rock-salt NaBr (space group Fm-3m) by B3LYP -> lattice parameter a 6.054 Å; vs lab value: a = 5.97 Å (rock-salt, 298 K)
rhombohedral As by PBE -> shear modulus of a randomly oriented polycrystal 24.9 GPa, Young's modulus (isotropic average) 61.5 GPa, ν_iso 0.235, C11 121 GPa, C12 41.6 GPa, C13 27.2 GPa; vs lab value: Young's modulus 39 GPa, C11 130.2 GPa (single crystal, ultrasonic pulse echo), C12 30.3 GPa (trigonal, single crystal, 298 K), C13 64.3 GPa (trigonal, single crystal, 298 K)
hcp Co (space group P63/mmc, #194) by BEEF-vdW -> bulk modulus B 198 GPa; vs lab value: bulk modulus 181.5 GPa
ScCl3 (scandium chloride) (space group R-3, #148) by rev-vdW-DF2 -> lattice parameter a 6.349 Å, unit-cell edge length c 17.624 Å; vs lab value: a = 6.384, c = 17.78 Å (BiI3 type)
Pd by PBEsol -> net magnetic moment μ 0.0 μB per atom
Na2ZnGe2S6 (space group Cc) by BLYP (remark: it relaxed far from the starting structure) -> calculated direct gap Eg^dir 1.88 eV; vs lab value: band gap 3.25 eV
rock salt SrO by LAK -> lattice parameter a 5.209 Å; vs lab value: a = 5.15 Å (rock salt)
GaMo4S8 (space group F-43m) by LDA -> V/N 17 Å³ per atom; vs lab value: volume 17.77 Å³/atom (diffraction)
alpha-MnMoO4 by PBE -> E_form -1.9 eV/atom; vs lab value: formation enthalpy -290.7 kcal/mol (298 K)
KCu4AsS4 (space group P21, #4) by MS2 -> lattice parameter a 6.482 Å, cell length b 6.327 Å, unit-cell edge length c 9.570 Å, lattice parameter β 103.14 deg
baryte (BaSO4) by r2SCAN+D4 -> V/N 14 Å³ per atom; vs lab value: volume 14.46 Å³/atom (diffraction)
K2AgVS4 (potassium silver vanadium sulfide) (space group Fddd, #70) by vdW-DF3-opt2 -> lattice parameter a 5.745 Å, cell length b 12.746 Å, unit-cell edge length c 21.871 Å; vs lab value: a = 5.807, b = 12.939, c = 22.296 Å (diffraction, on the paper's own axes)
Mn5Si3-type Zr5Si3 (space group P63/mcm) by revTPSS -> lattice parameter a 7.954 Å, unit-cell edge length c 5.530 Å; vs lab value: a = 7.885 Å (hexagonal)
Ce3Ga3Ge2O10S3 (space group P-62c, #190) by r2SCAN0 -> net magnetic moment μ 0.1 μB per atom
thiospinel ZnCr2S4 by PBE0 -> shear modulus of a randomly oriented polycrystal 47.7 GPa, Young's modulus (isotropic average) 123 GPa, ν_iso 0.288, C11 146 GPa, C12 72.2 GPa, C13 72.2 GPa
orthoferrite SmFeO3 (space group Pnma) by HSE06 (remark: in its own antiferromagnetic order; 4f moments left out) -> net magnetic moment μ 0.0 μB per atom; vs lab value: saturation moment per atom 0.0082 μB (orthoferrite, in a saturating field, weak ferromagnetic moment of canted antiferromagnet)
Cs2SnI6 double perovskite, based on the r²SCAN-rVV10 crystal structure by G0W0@r2SCAN, plus r2SCAN's shift by spin-orbit coupling -> calculated direct gap Eg^dir 1.46 eV
MgAl2O4 spinel by PBE0 -> lattice parameter a 8.077 Å; vs lab value: a = 8.083 Å (face-centred cubic)
LuCo3B2 (lutetium cobalt boride) (space group P6/mmm, #191) by rVV10 -> m_spin(Co) 0.00 Bohr magnetons
orthorhombic SrH2 by AM05 -> lattice parameter a 6.293 Å, cell length b 3.834 Å, unit-cell edge length c 7.229 Å; vs lab value: a = 6.382, b = 3.874, c = 7.322 Å (powder X-ray diffraction, on the paper's own axes)
pyrite-type MnSe2 by revPBE -> E_form -0.3 eV/atom; vs lab value: formation enthalpy -180.5 kJ/mol, or -0.62359 eV/atom (298 K)
CaTiSiO5 (space group C2/c) by revPBE, Reuss's bound, as under hydrostatic pressure -> bulk modulus B 109 GPa; vs lab value: bulk modulus 131.4 GPa (titanite A2/a, isothermal, high-pressure A2/a phase, fit to data above 3.6 GPa, K' fixed at 4, high-pressure X-ray diffraction)
Co3Sn2S2 (space group R-3m) by BLYP -> m_spin(Co) 0.37 Bohr magnetons; vs lab value: ordered moment 0.28 μB (rhombohedral shandite, single crystal, for Co, 8 K, elastic neutron scattering)
K3Cu3Th2S7 (potassium copper thorium sulfide) (space group Cmcm, #63) by r²SCAN -> calculated energy gap 1.6 eV; vs lab value: optical gap 2.49 eV (at an unstated temperature, by optical spectroscopy)